DFT results

With r2SCAN+D4, we obtain for orthorhombic NO2Br [Pmmn] a theoretical band gap of 2.4 eV. With GGA-PBE, we obtain for Li3VO4 [Pmn21] a volume of 11 Å³/atom. In the lab, Li3VO4 (Pmn21) shows a volume of 10.65 Å³/atom (diffraction). With r²SCAN, we obtain for monoclinic Cu2FeHfS4 [Pc] a formation energy of -0.8 eV/atom. With GGA-PBE, we obtain for monoclinic Ti2Ge3B2O13 [C2] a magnetic moment of 0.0 μB/atom.